Computed values

We ran QSGW on delafossite ScCuO<sub>2</sub> [R-3m] and found that its calculated direct gap E<sub>g</sub>,dir is 4.839 eV. As measured, it has an optical gap of 3.88 eV (3-layer polytype, powder, UV-vis absorption spectra).
We ran HSE06+D3 on Zn3SiO2F6 [P-3m1] and found that its calculated direct gap E<sub>g</sub>,dir is 5.278 eV.
When Si<sub>3</sub>TeO<sub>8</sub> [C2] is calculated with LDA, the calculated direct gap E<sub>g</sub>,dir is 4.113 eV.
When stannite Cu<sub>2</sub>CdSnTe<sub>4</sub> (+2.4% biaxial strain in the (110) plane) is calculated with B3PW91, the calculated direct gap E<sub>g</sub>,dir is 0.689 eV.